With DFT-r2SCAN, we obtain for Ca1 Cu2 O4 in Ccce a shear modulus of 25 GPa and a modulus of elasticity of 68 GPa.
With DFT-PBEsol, we obtain for a (0 1 1) slab of Ni1 Os2 Rh1 Ta2 in Pmma (spin polarisation off) an electron work function of 4.04 eV.
Calculations on Co1 Dy1 Sn1 in Pnma with DFT-r2SCAN (remark: 4f moments left out) yield a max. atomic moment of 1.62 Bohr magnetons, a Js of 0.00 T, a magnitude of the spin polarization at the Fermi level of 0.00 % and a FM stabilisation energy against the most favourable competing order of -60 meV per magnetic atom.
With DFT-HSE06, we obtain for Al2 O9 Rh4 in P-3c1 a heat of formation of -1.60 eV per atom.
With DFT-r2SCAN, we obtain for the (211) surface of Ca2GaAlO5 in Ima2 a surface formation energy of 1.47 J/m².
Calculations on Nb7VO20 in Immm (no spin) with DFT-r2SCAN yield a density of 4.34 g/cm3 and a cohesion energy of 6.63 eV per atom.
Calculations on bismuthyl chloride (BiOCl) in R-3m with r2SCAN+rVV10 yield a shear modulus of 16 GPa and a modulus of elasticity of 41 GPa.
Calculations on Al1 Ni1 Pt6 in Fm-3m with DFT-r2SCAN yield a heat of formation of -0.39 eV per atom.
Calculations on As2 Cu2 Th1 in P-3m1 with r2SCAN+rVV10 yield a heat of formation of -0.75 eV per atom.
With DFT-r2SCAN, we obtain for a (10-10) slab of lithium strontium orthosilicate (Li2SrSiO4) in P3121 a surface formation energy of 0.96 J/m².
With r2SCAN+rVV10, we obtain for Au2 Cs2 Pd1 in Cmce a magnetic moment per atom of 0.00 μB per atom.
With r2SCAN+U, we obtain for InTi15O32 in Amm2 a density of 3.98 g/cm3.
Calculations on Fe2 Mg7 O9 in Fm-3m with r2SCAN+U yield a heat of formation of -2.68 eV per atom.
Calculations on Al2 Be1 Ca1 Gd2 O12 Si2 in I41/acd with an estimate of Ce³⁺'s light (r2SCAN+U ΔSCF and a learned potential's force constants, scaled to measurement) yield an estimated Ce³⁺ 5d→4f emission energy of 2.11 eV.
With DFT-r2SCAN, we obtain for Ag1 Mg2 Pd1 in Fm-3m a density of 6.50 g/cm3, an energy relative to the most stable decomposition products of 7 meV/atom, a cohesion energy of 3.06 eV per atom and a DOS at the Fermi level of 0.32 per eV per atom.
With DFT-r2SCAN, we obtain for C3 Mg1 Nb3 in I4132 a computed band gap of 0.00 eV.
With DFT-PBEsol, we obtain for hexagonal C40 titanium disilicide a density of 4.17 g/cm3, an energy relative to the most stable decomposition products of 15 meV/atom and a DOS at the Fermi level of 0.42 per eV per atom. In experiments on TiSi2 (orthorhombic, Fddd), the density is 4150 kg/m³.
Calculations on Nb3 O6 Y1 in P-1 with DFT-r2SCAN yield an atomic volume of 12.9 A^3/atom.
Calculations on Ac1 Cr1 Na1 O6 Tc1 in Cm with DFT-HSE06 yield an atomic volume of 11.7 A^3/atom.
With r2SCAN+rVV10, we obtain for HfTe8 in R-3 a shear modulus of 17 GPa and a modulus of elasticity of 42 GPa.
With RPBE, we obtain for the (100) surface of Mg2PN3 in Cmc21 an Ead of H using RPBE of 0.57 eV.
With DFT-HSE06, we obtain for cesium sodium indium chloride (Cs2NaInCl6) in Fm-3m a computed lowest direct bandgap of 4.58 eV and a computed band gap in the presence of spin-orbit coupling of 4.55 eV. When it is measured, the optical gap is 4.9 eV (powder, UV-vis absorption).
With DFT-r2SCAN, we obtain for Ag1 Ba11 Lu23 O48 Sr1 in P1 a heat of formation of -3.42 eV per atom.
Calculations on Fe2 Ge3 Mn3 in P63/mcm with DFT-r2SCAN yield a shear modulus of 49 GPa and a modulus of elasticity of 128 GPa.